Computed values

Hf1 O3 Tl2 [#63]; r²SCAN; formation energy per atom -2.09 eV per atom
Cs1 K1 Se2 [#26]; r2SCAN+rVV10; formation energy per atom -1.12 eV per atom
Ba1 Mg1 Te2 [#43]; r2SCAN+rVV10; formation energy per atom -1.49 eV per atom
Al1 Cs2 Fe1 O4 [#216]; r2SCAN+U; formation energy per atom -2.27 eV per atom
Cs1 S3 Se3 [#1]; r2SCAN+rVV10; formation energy per atom -0.35 eV per atom
C1 N2 Ta1 Ti2 [#59]; r²SCAN; formation energy per atom -1.48 eV per atom
Ag2 Mg7 Sn1 Te10 [#3]; r2SCAN+rVV10; formation energy per atom -0.71 eV per atom
C2 K1 O6 Sc1 [#148]; r²SCAN; formation energy per atom -2.27 eV per atom
Ca2 Cl5 Cs1 [#2]; r2SCAN+rVV10; formation energy per atom -2.68 eV per atom
La7 O12 Y1 [#156]; HSE; formation energy per atom -3.52 eV per atom
CrRhCl6 [R3]; r2SCAN+U+rVV10; formation energy per atom -1.14 eV per atom
B8 Bi1 Cd2 Zr5 [#156]; r²SCAN; formation energy per atom -0.80 eV per atom
SrCa4O5 [I4/m]; r²SCAN; formation energy per atom -3.15 eV per atom
C6 Ta1 Ti5 [#12]; r²SCAN; formation energy per atom -0.98 eV per atom
ZnTa27WSi8N40 [P-6m2]; r²SCAN; formation energy per atom -1.23 eV per atom
K2 S4 Se1 [#5]; HSE06+D3; formation energy per atom -0.64 eV per atom
Hg1 Mg1 Te2 [#115]; r2SCAN+rVV10; formation energy per atom -0.58 eV per atom
Cs15O4Te3 [P63/mmc]; r2SCAN+rVV10; formation energy per atom -1.14 eV per atom
C6 Hg5 Zr8 [#10]; r²SCAN; formation energy per atom -0.71 eV per atom
Be16 Mg7 N15 [#12]; SCAN; formation energy per atom -1.20 eV per atom
Cu6 Ga6 Ta1 [#71]; GGA-PBEsol; formation energy per atom -0.15 eV per atom
Ge1 Ru2 V1 [#225]; r2SCAN+rVV10; formation energy per atom -0.43 eV per atom
F6 Nd1 Pm1 [#150]; r²SCAN; formation energy per atom -4.46 eV per atom
Al6 As4 Ni5 O24 [#12]; r2SCAN+U; formation energy per atom -2.15 eV per atom
Bi1 K2 Se3 Tl1 [#198]; r2SCAN+rVV10; formation energy per atom -0.89 eV per atom
HfTiO4 [C2/m]; r²SCAN; formation energy per atom -3.51 eV per atom [measured: HfTiO4 (orthorhombic alpha-PbO2 type, disordered, Pbcn): formation enthalpy = -2034 kJ/mol (powder, 298 K, oxide-melt solution calorimetry with tabulated oxide enthalpies)]
Cu4 Ni1 Sr1 [#65]; r²SCAN; formation energy per atom -0.06 eV per atom
MgNiIr [Imma]; GGA-PBEsol; formation energy per atom -0.24 eV per atom
thorium(II) oxide (ThO) [#225]; r2SCAN+rVV10; formation energy per atom -2.89 eV per atom
Ni5Ta3O12 [P1]; r²SCAN; formation energy per atom -2.02 eV per atom
Cu2 Ir1 Zn1 [#11], treated as non-magnetic; r²SCAN; formation energy per atom -0.07 eV per atom
Cu18 Ni4 Te15 [#99]; r²SCAN; formation energy per atom -0.01 eV per atom